Simulation summary

Compound, Symmetry, System, Theory, Result, experiment
δ-tungsten mononitride, -, uniaxially strained by -0.5% along [11̄00], GGA-PBEsol, a 2.837 angstrom; lattice parameter c 2.883 angstrom; density ρ 16.30 g/cc; mean nearest-neighbor separation 2.182 angstrom; shortest center-to-vertex distance in the W coordination polyhedron 2.182 angstrom; longest center-to-vertex distance in the W coordination polyhedron 2.185 angstrom, "unstrained WN (delta, hexagonal, P-6m2): a = 2.893, c = 2.826 Å; unstrained WN (hexagonal, P-6m2): density 15940 kg/m³"
NaMnTaO5, C2/c, -, PBE+U, a 7.023 angstrom; b lattice parameter 9.311 angstrom; lattice parameter c 7.461 angstrom; conventional unit cell angle β 115.7 °, -
Ti₂Ta₃Nb₃C₄, P3m1, uniaxially strained by -0.5% along [0001], r²SCAN, a 3.107 angstrom; lattice parameter c 19.67 angstrom; density ρ 9.752 g/cc; mean nearest-neighbor separation 2.177 angstrom; shortest center-to-vertex distance in the C coordination polyhedron 2.156 angstrom; longest center-to-vertex distance in the C coordination polyhedron 2.193 angstrom, -
ordered AlP₀.₇₅As₀.₂₅, Amm2, -, DFT-LDA, a 3.884 angstrom; b lattice parameter 7.768 angstrom; lattice parameter c 10.98 angstrom; density ρ 2.764 g/cc; mean nearest-neighbor separation 2.367 angstrom; shortest center-to-vertex distance in the As coordination polyhedron 2.410 angstrom, -
ordered SnSe₀.₅Te₀.₅, R3̄m, P = 3 GPa, GGA-PBEsol, a 4.261 angstrom; lattice parameter c 20.70 angstrom; density ρ 6.797 g/cc; mean nearest-neighbor separation 2.971 angstrom; shortest center-to-vertex distance in the Te coordination polyhedron 3.076 angstrom; longest center-to-vertex distance in the Te coordination polyhedron 3.076 angstrom, -
zinc tin trioxide, C2/m, P = 3 GPa, GGA-PBE, a 12.93 angstrom; b lattice parameter 3.259 angstrom; lattice parameter c 6.102 angstrom; density ρ 6.176 g/cc; mean nearest-neighbor separation 1.974 angstrom; shortest center-to-vertex distance in the Sn coordination polyhedron 1.994 angstrom, -
PbZnI₄, P3m1, "(0001) biaxial strain, ε = -1.2%", PBE+D3(BJ), a 4.172 angstrom; lattice parameter c 14.11 angstrom; density ρ 6.093 g/cc; mean nearest-neighbor separation 3.038 angstrom; shortest center-to-vertex distance in the Pb coordination polyhedron 3.193 angstrom; longest center-to-vertex distance in the Pb coordination polyhedron 3.194 angstrom, -
SrFe₂HfO₆, R3, "(0001) biaxial strain, ε = +2%", r²SCAN, a 5.488 angstrom; lattice parameter c 13.84 angstrom; density ρ 6.537 g/cc; mean nearest-neighbor separation 2.026 angstrom; shortest center-to-vertex distance in the Sr coordination polyhedron 2.443 angstrom; longest center-to-vertex distance in the Sr coordination polyhedron 2.679 angstrom, -
wurtzite SiGe, P63mc, +4.5% biaxial strain in the (0001) plane, r²SCAN, a 4.090 angstrom; lattice parameter c 6.400 angstrom; density ρ 3.608 g/cc; mean nearest-neighbor separation 2.432 angstrom; shortest center-to-vertex distance in the Ge coordination polyhedron 2.432 angstrom; longest center-to-vertex distance in the Ge coordination polyhedron 2.483 angstrom, -
Al₂B₂N₃As, R3m, P = 1 GPa, PBE+D3(BJ), a 2.748 angstrom; lattice parameter c 36.91 angstrom; density ρ 3.972 g/cc; mean nearest-neighbor separation 1.742 angstrom; shortest center-to-vertex distance in the As coordination polyhedron 2.173 angstrom; longest center-to-vertex distance in the As coordination polyhedron 2.173 angstrom, -
Ba2BiTaO6, R-3, -, GGA-PBE, a 6.154 angstrom; lattice parameter c 14.87 angstrom; density ρ 7.771 g/cc; mean nearest-neighbor separation 2.198 angstrom; shortest center-to-vertex distance in the Ba coordination polyhedron 2.756 angstrom; longest center-to-vertex distance in the Ba coordination polyhedron 2.756 angstrom, -
ordered In₀.₅Ga₀.₅Te, I222, "(010) biaxial strain, ε = -1%", GGA-PBEsol, a 6.776 angstrom; b lattice parameter 8.200 angstrom; lattice parameter c 8.116 angstrom; density ρ 6.478 g/cc; mean nearest-neighbor separation 2.859 angstrom; shortest center-to-vertex distance in the Te coordination polyhedron 2.665 angstrom, -
Ge₄SSe₂Te, Pm, "Pm ordering, 44% unlike pairs", rev-vdW-DF2, a 4.481 angstrom; b lattice parameter 3.911 angstrom; lattice parameter c 11.00 angstrom; density ρ 5.240 g/cc; mean nearest-neighbor separation 2.560 angstrom, -
ordered Ta₁.₅Nb₀.₅O₅, Pm, "(010) biaxial strain, ε = -1.2%", GGA-PBE, a 3.822 angstrom; b lattice parameter 3.893 angstrom; lattice parameter c 12.99 angstrom; density ρ 6.835 g/cc; mean nearest-neighbor separation 1.929 angstrom; shortest center-to-vertex distance in the Nb coordination polyhedron 1.876 angstrom, -
Li₃Ni₄NbO₈, C2/m, in the ferromagnetic phase, GGA-PBE, a 10.15 angstrom; b lattice parameter 5.996 angstrom; lattice parameter c 5.944 angstrom; density ρ 5.352 g/cc; mean nearest-neighbor separation 2.045 angstrom; conventional unit cell angle β 125.2 °, -
bcc titanium, -, -, r²SCAN, a 3.253 angstrom; density ρ 4.618 g/cc; mean nearest-neighbor separation 2.817 angstrom, "a = 3.32 Å (β, bcc, above 880 C), density 4.35 g/cm³ (β, high-temperature phase, first solid formed on freezing)"
Mn₆PtNiN₂, P4/mmm, -, DFT-LDA, a 3.663 angstrom; lattice parameter c 7.316 angstrom; density ρ 10.34 g/cc; mean nearest-neighbor separation 1.976 angstrom; shortest center-to-vertex distance in the N coordination polyhedron 1.814 angstrom; longest center-to-vertex distance in the N coordination polyhedron 1.844 angstrom, -
ordered PtGe₀.₅Si₀.₅, Pmma, "(001) biaxial strain, ε = +2%", r²SCAN, a 5.049 angstrom; b lattice parameter 5.055 angstrom; lattice parameter c 4.935 angstrom; density ρ 12.94 g/cc; mean nearest-neighbor separation 2.447 angstrom; shortest center-to-vertex distance in the Ge coordination polyhedron 2.446 angstrom, -
MnFe₆Ga₆, Immm, -, GGA-PBE, a 4.967 angstrom; b lattice parameter 8.403 angstrom; lattice parameter c 8.590 angstrom, -
K₂Fe₂O₃F₂, C2/m, -, PBE+U, a 11.99 angstrom; b lattice parameter 8.579 angstrom; lattice parameter c 6.349 angstrom; conventional unit cell angle β 91.90 °, -
LiScAs2O7, C2, -, GGA-PBEsol, a 6.766 angstrom; b lattice parameter 8.588 angstrom; lattice parameter c 4.881 angstrom; density ρ 3.785 g/cc; mean nearest-neighbor separation 1.763 angstrom; conventional unit cell angle β 103.9 °, "a = 6.79, b = 8.532, c = 4.845 Å (single crystal, 293 K, single-crystal X-ray diffraction, on the paper's own axes)"
Zr2CoCu, Pm, -, GGA-PBEsol, a 3.280 angstrom; b lattice parameter 4.054 angstrom; lattice parameter c 5.190 angstrom; density ρ 7.719 g/cc; mean nearest-neighbor separation 2.627 angstrom; conventional unit cell angle β 108.1 °, -
KCuVN₂, P4̄m2, uniaxially strained by -2% along [110], GGA-PBEsol, a 3.456 angstrom; lattice parameter c 6.172 angstrom; density ρ 4.091 g/cc; mean nearest-neighbor separation 2.126 angstrom; shortest center-to-vertex distance in the V coordination polyhedron 1.969 angstrom; longest center-to-vertex distance in the V coordination polyhedron 1.969 angstrom, -
Ti4GeSi7, C2, +1.5% uniaxial strain along [001], GGA-PBEsol, a 4.770 angstrom; b lattice parameter 8.219 angstrom; lattice parameter c 8.659 angstrom; density ρ 4.507 g/cc; mean nearest-neighbor separation 2.547 angstrom; shortest center-to-vertex distance in the Si coordination polyhedron 2.515 angstrom, -